DFT results

Within DFT (r2SCAN), CoSn2Si2 (No. 59) is found to have a volume of 18.3 Å³/atom. Within r2SCAN+rVV10, Mo2Te3 (No. 11) is found to have a net magnetic moment of 0.00 μB/atom. When Ti3O5 (C2/m) is measured, the band gap is 0.14 eV. Within r2SCAN+U, Ti3O5 (trititanium pentaoxide) (No. 36) is found to have a computed band gap of 0.71 eV. BaCu2O2 (I41/amd) was studied in DFT (r2SCAN), where its computed least direct gap equals 1.58 eV. Within DFT (r2SCAN), Y11Sb5O28 (Pm) is found to have a density of 5.76 g/cm³, an energy above competing phases of 17 meV/atom and a cohesive energy of 6.21 eV/atom. Within DFT (r2SCAN), Nb6Mn6Ge4BSb (P-62m) is found to have a formation energy of -0.39 eV/atom. Hf2S5 (No. 137) was studied in r2SCAN+rVV10, where its volume equals 17.0 Å³/atom. Within DFT (r2SCAN), Ag2ZnRuO4 (C2/m) is found to have a density of 7.26 g/cm³, an energy above competing phases of 7 meV/atom and a cohesive energy of 4.02 eV/atom. Within DFT (r2SCAN), CrNi2Ga2 (No. 65) is found to have a density of 8.33 g/cm³, an energy above competing phases of 50 meV/atom, a cohesive energy of 3.97 eV/atom and a states at Fermi level of 0.38 per eV per atom. KNaVMoO6 (No. 129) was studied in hybrid DFT (HSE06), where its computed band gap equals 0.55 eV. Within DFT (r2SCAN), FeRh2Al3 (No. 164) is found to have a volume of 12.7 Å³/atom. Within r2SCAN+U, NiV2Cl6 (R-3) is found to have a density of 3.09 g/cm³ and an energy above competing phases of 3 meV/atom. Within DFT (r2SCAN), Cr7Ge (No. 11) is found to have a density of 6.74 g/cm³, an energy above competing phases of 22 meV/atom, a cohesive energy of 3.52 eV/atom and a states at Fermi level of 0.33 per eV per atom. Within r2SCAN+rVV10, SnTaO4 (No. 52) is found to have a volume of 12.7 Å³/atom. Zn2InN (No. 26) was studied in DFT (r2SCAN), where its formation energy equals 0.00 eV/atom. Within r2SCAN+rVV10, La2BiS5 (No. 2) is found to have a density of 5.38 g/cm³, an energy above competing phases of 57 meV/atom and a cohesive energy of 5.00 eV/atom. BeIn2GeSb4 (No. 82) was studied in DFT (r2SCAN), where its net magnetic moment equals 0.00 μB/atom. Ga2NbO5 (Cc) was studied in DFT (r2SCAN), where its volume equals 11.8 Å³/atom. Within DFT (r2SCAN), Sr2MgAlN3 (No. 8) is found to have a density of 4.25 g/cm³, an energy above competing phases of 50 meV/atom and a cohesive energy of 4.36 eV/atom. Within r2SCAN+DMFT at 600 K, LaTiN2 (P4/nmm) (double counting: following, bands: r2scan, kelvin: 600) is found to have a magnetic ions' share of the states at the poorer edge of the gap by DMFT, taken as 0 if there is no gap or a wide band sets it of 0.00 %. Au7Sn2C (No. 2) was studied in DFT (r2SCAN), where its density equals 14.19 g/cm³, its energy above competing phases equals 45 meV/atom, its cohesive energy equals 3.82 eV/atom and its states at Fermi level equals 0.28 per eV per atom. the ZnSn2Sb2 (011) surface (No. 74) was studied in r2SCAN+rVV10, where its surface energy equals 0.65 J/m2. TaSbO5 (No. 9) (no spin) was studied in r2SCAN+rVV10, where its density equals 7.82 g/cm³ and its cohesive energy equals 5.96 eV/atom. C2N2S (No. 61) was studied in HSE06+D3, where its computed band gap equals 5.45 eV.